compound & symmetry & case & observed & method & remark & result \\
\hline
MnAl2Te4 & I-42m & +1.8% shear strain between [001] and [100] & - & PBEsol & - & mean electron mass 0.70 electron masses \\
B2 lithium auride & - & - & - & PBE & - & volume 15.1 Å³ per atom \\
MgSnZnO3 & P4mm & - & - & LDA & - & energy of formation -1.61 eV per atom \\
In4PAs2Sb & P3m1 & - & - & MACE-MPA-0+D3(BJ) (machine-learned potential) & - & bulk modulus 56 GPa \\
Mn6Ag3O13 & C2/m & - & - & r²SCAN & - & net moment 0.86 μB per atom \\
YScAlN3 & P3m1 & - & - & r²SCAN & - & static permittivity 38.8 \\
VSn2S6 & P-3m1 & at 2 GPa & - & LDA & - & net moment 0.12 μB per atom \\
TiPt2S2Se4 & - & ultrathin sheet, uniaxial strain εxx = -2%, x ∥ shortest lattice vector & - & r²SCAN & - & hole mass (harmonic mean over directions) 0.292 m_e; energy relative to the unstrained cell 3.837 meV/atom; uniaxial stress, positive in tension -1.628 N/m \\
CdNiCl4 & C2/m & uniaxially strained by -1.2% along [010] & - & PBE0 & - & net moment 0.33 μB per atom \\
WSi3C4 & P3m1 & - & - & PET-MAD-S 1.6 (machine-learned potential) & - & energy of formation -0.04 eV per atom \\
WMoN2I2 & P-6m2 & at 5 gigapascals & - & r²SCAN+rVV10 & - & volume 15.6 Å³ per atom \\
ScY2AlN4 & P-42m & - & - & PBE & - & volume 15.3 Å³ per atom \\
SnGe2Si5 & P3m1 & under biaxial strain of -0.8% in the (0001) plane & - & r²SCAN & - & volume 22.0 Å³ per atom \\
SiO2 & P6222 & -0.75% uniaxial strain along [1-100] & unstrained SiO2 (P6222): volume 13.23 Å³/atom (diffraction) & PET-OMat-S (machine-learned potential) & - & volume 14.0 Å³ per atom \\
Ni2SeS & P-6m2 & uniaxially strained by +2% along [1-100] & - & PBE & - & density of states within about 0.2 eV of the Fermi level 0.662 states/eV per atom; mean Fermi velocity 3.544 10⁵ m/s; energy relative to the unstrained cell 1.111 meV/atom; uniaxial stress, positive in tension 1.198 GPa \\
HfTiI8 & P2 & uniaxially strained by +1% along [100] & - & PBE & - & hole mass (harmonic mean over directions) 0.668 m_e \\
Ga2PAs & P3m1 & under biaxial strain of -1.5% in the (0001) plane & unstrained GaP0.5As0.5 (alloy, F-43m): band gap 2.05 eV & PBE0@PBE & - & calculated band gap 2.32 eV \\
Mn2NiGaN & P4/mmm & +1.8% [001]/[100] shear strain & - & PBEsol & - & net moment 0.66 μB per atom \\
InAlPAs & P3m1 & - & - & RPBE & without LO-TO splitting & top optical phonon 352 cm⁻¹ \\
tetragonal PbTiO3 & P4mm & +3% uniaxial strain along [100], other dimensions held & - & PBE & - & energy relative to the unstrained cell 6.136 meV/atom; uniaxial stress, positive in tension 4.618 GPa \\
MgCdIn4Se8 & F-43m & - & - & HSE06@PBE & - & calculated band gap 1.24 eV \\
VN (vanadium mononitride) & P63mc & - & VN (Fm-3m): formation enthalpy -217.2 kJ/mol (298 K) & PBE & doubtful & energy of formation -0.83 eV per atom \\
ScGa3Al2N6 & P3m1 & at 8 gigapascals & - & HSE03 & - & calculated smallest direct gap 3.807 eV \\
WMoC2 & Pmm2 & - & - & LDA & - & density of states within about 0.2 eV of the Fermi level 0.189 states/eV per atom; mean Fermi velocity 5.133 10⁵ m/s \\
Zr3V2Ge3 & P63/mcm & - & - & PBE & - & net moment 0.00 μB per atom \\
TlBiS2 (thallium bismuth sulfide) & R-3m & - & a = 4.104, c = 21.872 Å (295 K, diffraction) & r²SCAN & - & lattice constant a 4.121 Å; lattice constant c 22.27 Å; density 7.261 g/cm³; mean distance to the nearest neighbour 2.937 Å; shortest distance from S to its first shell of neighbours 2.848 Å; longest distance from S to its first shell of neighbours 3.205 Å \\
GaSc2N3 & I4/mmm & - & - & PBE & - & volume 11.1 Å³ per atom \\
NaInBr4 & R-3m & - & - & PET-MAD-S 1.6 (machine-learned potential) & - & energy of formation -1.18 eV per atom \\
PtZrSSe3 & - & ultrathin sheet, biaxial in-plane strain ε = -1.5% & - & PBEsol & - & energy relative to the unstrained cell 4.819 meV/atom; mean in-plane stress, positive in tension -1.387 N/m \\
PbI2 (lead(II) iodide) & - & ultrathin sheet & - & PBEsol & - & electron affinity 3.87 eV \\
MnCoAlSi & F-43m & uniaxially strained by +1.5% along [111] & - & r²SCAN & - & mean Fermi velocity 3.457 10⁵ m/s \\
high-temperature clinoenstatite (magnesium metasilicate) & C2/c & - & - & PBE & - & hole mass (harmonic mean over directions) 3.582 m_e \\